First-principles data

Task: estimate the HSE06+BSE result for Al2BaB2O7 [R32, no. 155].
Answer: E_B of the lowest-lying direct exciton 1.204 eV, optical gap (lowest bright exciton) 5.222 eV and BSE refractive index at 589 nm 1.647

Q: What does DFT-HSE06 give for CuAlTi2 [P4/mmm, no. 123] (remark: doubtful: a missing or small moment may come from starting with too little spin, or none; without LO-TO splitting)?
A: The highest Γ-point phonon frequency is 344 1/cm.

Q: What does r²SCAN+SOC give for Sn2Ru2LaCa [P4mm, no. 99] (+1.5% biaxial strain in the (001) plane)?
A: The DOS within ~0.2 eV of E_F is 0.562 states/eV per atom, the strain energy is 6.117 meV/atom and the average in-plane normal stress (+ tensile, − compressive) is 2.647 GPa.

Task: estimate the DFT-PBEsol result for PdV5 [P4/mmm, no. 123] (on the lattice of Ti5Pd).
Answer: mean nearest-neighbour distance 2.747 angstrom and average V-site bond length (12 nearest neighbors) 2.819 angstrom

Task: estimate the DFT (LDA) result for Zr2HfIn3 [P4/mmm].
Answer: calculated E_g 0.0 eV

Q: What does DFT-r2SCAN give for NbFeF6 [Fm-3m, no. 225] (-0.5% biaxial strain in the (001) plane) (remark: doubtful: the cells may be in different spin or electronic states, so their differences needn't come from the stated change)?
A: The DOS within ~0.2 eV of E_F is 0.555 states/eV per atom, the maximum local spin moment is 3.687 μ_B, the strain energy is -2.405 meV/atom and the average in-plane normal stress (+ tensile, − compressive) is -1.699 GPa.

Q: What does DFT (LDA) give for Cd3MgO4 [I4/mmm, no. 139]?
A: The calculated E_g is 0.0 eV.

Task: estimate the TPSS result for ZrTe [Pnma] (on the lattice of TiTe).
Answer: calculated E_g 0.0 eV

Q: What does HSE06+D3(BJ) give for Ti2ZrSe6 [R-3, no. 148] (+1.5% biaxial strain in the (0001) plane) (remark: doubtful: the gap is so narrow that the bands may be crossed or inverted)?
A: The calculated lowest direct band-gap energy E_dir is 0.724 eV.

Q: What does DFT-r2SCAN give for Y4InAl [P-6m2] (on the lattice of Sc4InAl)?
A: The DOS within ~0.2 eV of E_F is 1.183 states/eV per atom.

Q: What does DFT-PBEsol give for In4P3Sb [P3m1, no. 156]?
A: The heat of formation is -0.1 eV atom⁻¹.

Q: What does PET-OMat-S (machine-learned potential) give for MoZr5 [C2/m, no. 12] (-1.2% biaxial strain in the (001) plane)?
A: The strain energy is 2.282 meV/atom and the average in-plane normal stress (+ tensile, − compressive) is -1.421 GPa.

Q: What does DFT-PBEsol give for LuGaO3 [Imma]?
A: The incompressibility is 184 GPa.

Task: estimate the DFT-PBEsol result for Ga6P2As3Sb [P-4m2, no. 115].
Answer: atomic volume 23 Å³/atom

Q: What does DFT-PBEsol give for SrCuAgSnSSe3 [P1]?
A: The heat of formation is -0.7 eV atom⁻¹.

Q: What does BLYP give for MgInZr2 [P4/mmm, no. 123]?
A: The heat of formation is -0.1 eV atom⁻¹.

Q: What does TPSS give for Mo3Ti3Ge2Si [P-62m, no. 189]?
A: The DOS within ~0.4 eV of E_F is 0.770 states/eV per atom.

Q: What does DFT-r2SCAN give for anhydrite (CaSO4) [Cmcm, no. 63] (+1.6% uniaxial strain along [100]) (remark: without LO-TO splitting)?
A: The highest Γ-point phonon frequency is 1146 1/cm.
As measured, unstrained CaSO4 (Cmcm) has a highest zone-centre phonon of 1160 cm⁻¹ (Raman).

Q: What does WC give for Pt3YP [P4mm, no. 99]?
A: The atomic volume is 17 Å³/atom.

Task: estimate the DFT-HSE06 result for Zn2SnMgTe4 [I-4, no. 82] (on the lattice of CdSnZn2Te4).
Answer: calculated lowest direct band-gap energy E_dir 1.872 eV

Task: estimate the HSE06+D3(BJ) result for As4O2Se3S [P1, no. 1].
Answer: harmonic average of the effective mass of holes over crystal directions 0.250 m_e, Hill-averaged shear modulus G_H 13.96 GPa, Hill-averaged Young's modulus 34.31 GPa, maximum phonon frequency at Γ (simulation cell) 756.3 1/cm and VRH Poisson's ratio 0.229

Q: What does PET-OMAD-S (machine-learned potential) give for V3TaTi4C4 [R3m, no. 160]?
A: The atomic volume is 12 Å³/atom.

Task: estimate the PET-OMat-S (machine-learned potential) result for Hg6S3Se2Te [P31m, no. 157].
Answer: incompressibility 43 GPa

Q: What does DFT-PBEsol give for Ni2Ru2Mo [I4mm, no. 107]?
A: The heat of formation is 0.1 eV atom⁻¹.

Task: estimate the LC-ωPBE result for SnSb2Te4 [R-3m, no. 166] (-1.5% uniaxial strain along [1-100]).
Answer: calculated E_g 3.5 eV

Q: What does HSEsol+SOC give for BiCuOTe [P4/nmm, no. 129] (+1.5% uniaxial strain along [100])?
A: The calculated E_g is 0.2 eV.
As measured, unstrained BiCuOTe (P4/nmm) has a band gap of 0.4 eV (approximate value).

Task: estimate the PET-OMAD-S (machine-learned potential) result for CaCdO2 [R-3m].
Answer: incompressibility 122 GPa

Task: estimate the revTPSS result for L10 CuAu (-0.8% uniaxial strain along [001]) (remark: doubtful).
Answer: ⟨v_F⟩ 9.562 10⁵ m/s

Q: What does DFT-r2SCAN give for LuYKF7 [Amm2, no. 38] (remark: doubtful)?
A: The harmonic average of the effective mass of holes over crystal directions is 6.915 m_e.

Q: What does PET-OMat-S (machine-learned potential) give for BiZn3Sr3Na3As2 [Imm2, no. 44]?
A: The incompressibility is 30 GPa.

Task: estimate the rev-vdW-DF2 result for Rb2TeBr3Cl3 [Cm] (remark: doubtful: it includes the strain energy of another functional's geometry).
Answer: Rb2TeBr6–Rb2TeCl6 mixing energy (I4/m endmembers as reference) 5.690 meV/atom

Task: estimate the DFT-HSE06 result for BiLi3Se3S [Cm, no. 8].
Answer: calculated lowest direct band-gap energy E_dir 1.629 eV